First-principles data

Ca3FeBSi2 (space group #12) by PBE => net spin moment 0.0 μ_B/atom
GaAlAsSb (space group #156), +1.8% shear strain between [1-100] and [0001] by PET-OMAD-S (machine-learned potential) (remark: without LO-TO splitting) => highest-frequency Γ mode without LO–TO splitting 343 cm⁻¹
Mg2Zn2S3Se (space group #156) by LDA => computed min. direct gap 1.532 eV
ScSbSeSTe, sheet, +2% biaxial strain in its plane by PBE (remark: doubtful) => E_vac − E_VBM 6.1 eV
indium gallium nitride InGaN2 (space group #156), +3% biaxial strain in the (11-20) plane, other dimensions held by PET-OMAD-S (machine-learned potential) => strain energy per atom 25.31 meV atom⁻¹, average of the two in-plane principal stresses (tension taken as positive) 9.450 GPa
hafnium titanium nitride Hf3TiN4 (space group #166), +3% biaxial strain in the (0001) plane by optB88-vdW => atomic volume 12 Å³/atom
Nb5C2N3 (space group #12) by PET-OMat-S (machine-learned potential) => atomic volume 11 Å³/atom
InS (indium(II) sulfide) (space group #186) by HSE06+D3(BJ) => computed energy gap 0.0 eV; vs lab value: InS (orthorhombic, Pnnm): band gap = 2.11 eV (single crystal, 10 K, optical absorption)
NbSeTe, freestanding sheet, on the lattice of MoSeTe by PBE (remark: doubtful) => E_vac − EF 5.2 eV
NbMo3 (space group Cmmm), +1% uniaxial strain along [010] by optB88-vdW => D(E) averaged from about 0.2 eV below to about 0.2 eV above EF 0.532 states/eV per atom, Fermi-surface average of vF 7.052 10⁵ m/s, strain energy per atom 1.224 meV atom⁻¹, σ_uniaxial (tensile > 0) 2.439 GPa
WMoS2Se2 (space group #187), +3% biaxial strain in the (0001) plane by HSE06 => computed min. direct gap 0.515 eV; vs lab value: WMoS2Se2 (alloy, P63/mmc): optical gap = 1.74 eV (nanostructure, UV-Vis absorbance)
tungsten molybdenum nitride WMoN2 (space group #146) by MACE-MPA-0 (machine-learned potential) => arithmetic mean of the Voigt and Reuss shear moduli 223.6 GPa, E_Hill 574.6 GPa, C11 713.0 GPa, C12 331.8 GPa, C13 243.7 GPa, C33 955.8 GPa
intermetallic LiZn (space group #123) by LDA => lowest ω_opt(Γ) (< 0 if imaginary) 373.2 cm⁻¹
bismuth ruthenium aluminum oxide Bi2RuAlO6 (space group #123) by PBE (remark: doubtful: it includes the strain energy of another functional's geometry) => E_form -1.4 eV per atom
CoMnCSe (space group Pmn21), on the lattice of CoMnCTe by PBEsol => mean nearest-neighbour (NN) spacing 2.066 angstrom, avg. NN distance at the Se site (7 neighbors) 2.677 angstrom
chalcopyrite copper aluminium disulphide (space group #122), -1% uniaxial strain along [001] by PBE => atomic volume 19 Å³/atom; vs lab value: unstrained CuAlS2 (I-42d): volume = 18.57 Å³/atom (diffraction)
Mo2S3Te (space group #187), P3m1 order with 15% unlike pairs by PBE+D3(BJ) => E_form -0.8 eV per atom
YAlO3 (yttrium monoaluminate) (space group #146) by MACE-MPA-0 (machine-learned potential) => lowest ω_opt(Γ) (< 0 if imaginary) 153.5 cm⁻¹
ScInO3 (space group R3c), -1% biaxial strain in the (10-10) plane by MACE-MPA-0 (machine-learned potential) => lowest ω_opt(Γ) (< 0 if imaginary) 138.1 cm⁻¹
Ga4Sb3P (space group #215) by LDA (remark: doubtful: so small a gap may close between the k-points) => computed energy gap 0.0 eV
cubic aluminum monophosphide by HSE06@PBE => computed min. direct gap 3.971 eV; vs lab value: smallest direct gap = 3.62 eV (zincblende, 300 K, excitonic gap, photoluminescence)
intermetallic NbW6 (space group #69), -1% uniaxial strain along [001] by GFN1-xTB (tight binding) => atomic volume 17 Å³/atom
intermetallic MnFe2Pd4Ni5 (space group #25) by PW91 => D(E) averaged from about 0.4 eV below to about 0.4 eV above EF 0.814 states/eV per atom, spin polarization around the Fermi energy -43.54 %, highest spin moment of any atom 3.507 μB
intermetallic Co3Ni4Cu3 (space group #156) by EAM (force field) => atomic volume 11 Å³/atom
Sc2SeTe2, freestanding sheet by LDA (remark: without LO-TO splitting) => highest-frequency Γ mode without LO–TO splitting 268 cm⁻¹
intermetallic FePtPd (space group #156) by EAM (force field) (remark: not the ground state) => arithmetic mean of the Voigt and Reuss shear moduli 62.76 GPa, E_Hill 171.4 GPa, C11 333.3 GPa, C12 180.7 GPa, C13 142.3 GPa, C33 315.9 GPa
indium aluminum oxide InAl3O6 (space group #148) by PBE (remark: doubtful: it includes the strain energy of another functional's geometry) => E_form -2.5 eV per atom
Nb3VC3Si (space group P3m1), -3% uniaxial strain along [1-100], other dimensions held by PBE => D(E) averaged from about 0.4 eV below to about 0.4 eV above EF 0.494 states/eV per atom, strain energy per atom 14.38 meV atom⁻¹, σ_uniaxial (tensile > 0) -12.76 GPa
Hf2TaS3Se3 (space group #156), -3.6% biaxial strain in the (0001) plane, other dimensions held by PBE+rVV10L => D(E) averaged from about 0.2 eV below to about 0.2 eV above EF 0.310 states/eV per atom
Ta2Nb2C3 (space group I4/mmm), on the lattice of Cr2Nb2C3 by LDA => D(E) averaged from about 0.2 eV below to about 0.2 eV above EF 0.370 states/eV per atom
IrNi3Ge2Si2 (space group Pm) by revPBE => D(E) averaged from about 0.2 eV below to about 0.2 eV above EF 0.293 states/eV per atom
CuGaTe2 (copper gallium ditelluride) (space group #160) by rev-vdW-DF2 => E_form 0.0 eV per atom; vs lab value: CuGaTe2 (I-42d): formation enthalpy = -168.2 kJ/mol